Simulation summary

Experimentally, CuAlO2 (R-3m) has a static permittivity of 5.5 (single crystal, along c, polarized infrared reflectance).
Task: estimate the PBEsol result for delafossite CuAlO2 (R-3m, #166).
Answer: static dielectric constant κ 9.5

Measurements on unstrained MgS (rock salt, Fm-3m) find a static permittivity of 11.
Q: What does LDA give for rocksalt MgS (ε_biax = +2% in the (001) plane, all other strains zero)?
A: The static dielectric constant κ is 16.6.

Q: What does PBEsol give for cubic K2TaSbO6 (Fm-3m, #225)?
A: The static dielectric constant κ is 20.3.

In the lab, Mg2SnO4 (alloy, Fd-3m) shows a static permittivity of 7.6 (microwave cavity).
Q: What does r2SCAN give for normal spinel Mg2SnO4 (Fd-3m)?
A: The static dielectric constant κ is 9.2.

Q: What does PBE+D3(BJ) give for MgB2F8 (P-3m1)?
A: The static dielectric constant κ is 3.6.

Q: What does PBEsol give for orthorhombic magnesium cadmium telluride (MgCd2Te3) (Imm2, #44) (remark: doubtful)?
A: The static dielectric constant κ is 10.2.

As measured, Sc2O3 (Ia-3) has a static permittivity of 14.
Task: estimate the PBEsol result for A-type Sc2O3.
Answer: static dielectric constant κ 25.9

Task: estimate the r2SCAN result for LaH2F (P6/mmm) (-3% uniaxial strain along [11-20]).
Answer: static dielectric constant κ 13.6

Task: estimate the r2SCAN result for monoclinic SbNbO4 (P2_1/c, #14).
Answer: static dielectric constant κ 29.5

Task: estimate the PBE result for beta-LiAsSe2 (remark: doubtful).
Answer: static dielectric constant κ 21.3

Experimentally, Hf0.5Zr0.5O2 (alloy, mixed orthorhombic/tetragonal) has a static permittivity of 61 (298 K, 10 nm ALD film, oxygen-deficient (0.1 s ozone dose), 1 kHz, zero bias, small-signal capacitance).
Q: What does r2SCAN give for tetragonal hafnium zirconium oxide (HfZrO4) (P-4m2, #115) (remark: doubtful: two programs disagree under PBEsol)?
A: The static dielectric constant κ is 74.8.

Task: estimate the PBE result for orthorhombic HfGeO4 (Cmmm, #65) (keeping the TiGeO4 lattice).
Answer: static dielectric constant κ 17.1

Q: What does r2SCAN+D4 give for Cd2ZnS3 (Imm2) (at 6 GPa)?
A: The static dielectric constant κ is 8.1.

Measurements on MgO (cubic, Fm-3m) at ambient pressure find a static permittivity of 10.
Q: What does PBEsol give for rocksalt MgO (pressurized to 5 GPa)?
A: The static dielectric constant κ is 9.2.

Q: What does PBE give for rhombohedral ZnSiN2 (R3m, #160) (-1% (0001) biaxial strain) (remark: doubtful)?
A: The static dielectric constant κ is 10.9.

In the lab, CaSe (Fm-3m) shows a static permittivity of 7.8.
Q: What does PBEsol give for rocksalt CaSe?
A: The static dielectric constant κ is 12.0.

Task: estimate the PBEsol result for rocksalt NaH (+2.4% [001] uniaxial strain).
Answer: static dielectric constant κ 9.9

Q: What does PBEsol give for Al2CO (P-6m2) (at 9 GPa)?
A: The static dielectric constant κ is 13.2.

As measured, unstrained TlCl (CsCl type (B2), Pm-3m) has a static permittivity of 32 (at 0.5 to 1 MHz).
Q: What does PBE give for cubic thallium chloride (TlCl) (Fm-3m, #225) (sheared by +2.25% between the [110] and [001] axes) (remark: doubtful)?
A: The static dielectric constant κ is 24.4.

Task: estimate the PBE+D3(BJ) result for monoclinic Sn4Se5S3 (Cm, #8) (+3% [001] uniaxial strain) (remark: doubtful).
Answer: static dielectric constant κ 17.8

Task: estimate the PBEsol result for vacancy-ordered double perovskite Cs2TeCl6 (Fm-3m, #225) (-2% (001) biaxial strain).
Answer: static dielectric constant κ 7.3

Task: estimate the PBEsol result for tetragonal magnesium zinc oxide (MgZn3O4) (I-42m, #121) (remark: doubtful).
Answer: static dielectric constant κ 8.6

Task: estimate the PBEsol result for SnSiO4 (Cmmm) (on the lattice of GeSiO4).
Answer: static dielectric constant κ 10.3

Task: estimate the PBE result for rhombohedral B6P (R-3m, #166) (-0.5% [0001] uniaxial strain).
Answer: static dielectric constant κ 7.8